Computed values

compound, space group, system, theory, volume [Å³ per atom], experiment
rhombohedral CuGaO₂ (copper(I) gallium oxide), R3m, +1.5% uniaxial strain along [11-20], MACE-MPA-0 (machine-learned potential), 12.6, unstrained CuGaO2 (R-3m): volume = 11.32 Å³/atom (diffraction)
rhombohedral ordered K₀.₅Li₀.₅O₄I, R3̄m, -, CHGNet 0.3.0 (machine-learned potential), 16.9, -